At the GW (G0W0@HSE06) level, monoclinic SnHgCu2Te2S2 in C2 shows a calculated band-gap energy of 0.66 eV.

According to G0W0@HSE06, Ruddlesden-Popper TiSr2O4 (on the r2SCAN structure) has a calculated band-gap energy of 4.15 eV. As measured, TiSr2O4 (I4/mmm) has a band gap of 3.25 eV (powder, photoelectrochemical photocurrent spectrum).

According to r²SCAN, cubic intermetallic Ca3Ni6Sn2 in Im-3m has a calculated band-gap energy of 0.00 eV.

At the GW (G0W0@r2SCAN) level, CuAsP in P21/c shows a calculated band-gap energy of 1.19 eV.

According to G0W0@r2SCAN, plus r2SCAN's shift by spin-orbit coupling, tetragonal CuBaSeF in P4/nmm (on the r2SCAN structure) has a calculated band-gap energy of 2.86 eV. In experiments on it, the band gap is 3.0 eV (298 K, bulk sample, undoped).

According to r2SCAN+rVV10, monoclinic thallium cerium plutonium selenide (Tl2CePuSe4) in P2/m has a calculated band-gap energy of 0.29 eV.

According to GW (G0W0@HSE06), Cu2CdSnSe2S2 in Fmm2 has a calculated band-gap energy of 1.12 eV.

According to HSE06, trigonal lithium strontium manganese bromide (LiSrMnBr6) in P312 has a calculated band-gap energy of 0.33 eV.

According to HSE06, a random alloy of (FexCr1−x)2O3 (x = 0.25) in R-3c has a calculated band-gap energy of 3.22 eV.

At the G0W0@r2SCAN level, tetragonal copper nitride (CuN3) in I4_1/a (on the r2SCAN structure) shows a calculated band-gap energy of 2.79 eV. Experimentally, CuN3 (I41/a) has a band gap of 4.17 eV.

According to HSE06, Cu3MgFe2O8 in R-3m has a calculated band-gap energy of 0.14 eV.

At the HSE06 level, orthorhombic lithium iron chloride (Li2FeCl4) in Cmmm shows a calculated band-gap energy of 3.86 eV.

At the G0W0@HSE06 level, pyrite-type OsTe2 (on the HSE06 structure) shows a calculated band-gap energy of 0.51 eV.

At the HSE06 level, cubic potassium cerium fluoride (K3CeF8) in Pm-3m shows a calculated band-gap energy of 0.30 eV.

At the HSE06 level, trigonal InBaTeO6 in P312 shows a calculated band-gap energy of 0.40 eV.

According to HSE06, cubic cesium lithium cadmium fluoride (Cs2LiCdF6) in Fm-3m has a calculated band-gap energy of 0.27 eV.

At the GW (G0W0@HSE06) level, tetragonal intermetallic IrGa3 in P4_2/mnm shows a calculated band-gap energy of 0.23 eV.

According to HSE06, monoclinic yttrium rhenium oxide (Y5Re2O12) in C2/m has a calculated band-gap energy of 0.77 eV.

According to G0W0@r2SCAN, plus r2SCAN's shift by spin-orbit coupling, monoclinic potassium copper indium selenide (K2CuIn3Se6) in C2/c (on the r2SCAN+rVV10 structure) has a calculated band-gap energy of 2.06 eV.

At the GW (G0W0@HSE06) level, monoclinic ordered CuInSe1.5S0.5 in C2 shows a calculated band-gap energy of 1.14 eV. Experiment gives CuInSe1.5S0.5 (alloy, I-42d) a band gap of 1.0 eV (film, spray pyrolysis).

According to HSE06, KPdF6 in R-3m has a calculated band-gap energy of 0.99 eV.

At the G0W0@HSE06 level, Ruddlesden–Popper Ti2Sr3O7 (on the r2SCAN structure) shows a calculated band-gap energy of 4.01 eV. In the lab, it shows a band gap of 3.2 eV (layered perovskite).

At the r²SCAN level, orthorhombic Y3GeN in Cmcm shows a calculated band-gap energy of 0.00 eV.

At the GW (G0W0@r2SCAN) level, AgGaO2 in Pna21 shows a calculated band-gap energy of 2.32 eV. As measured, AgGaO2 (Pna21) has a band gap of 2.19 eV (powder).